Na2Tl (C2221): calculated and measured properties

### Volume
| source | value | notes |
|---|---|---|
| DFT-r2SCAN | 29.71 Å³/atom | calculated |
| experiment | 30.14 Å³/atom | diffraction |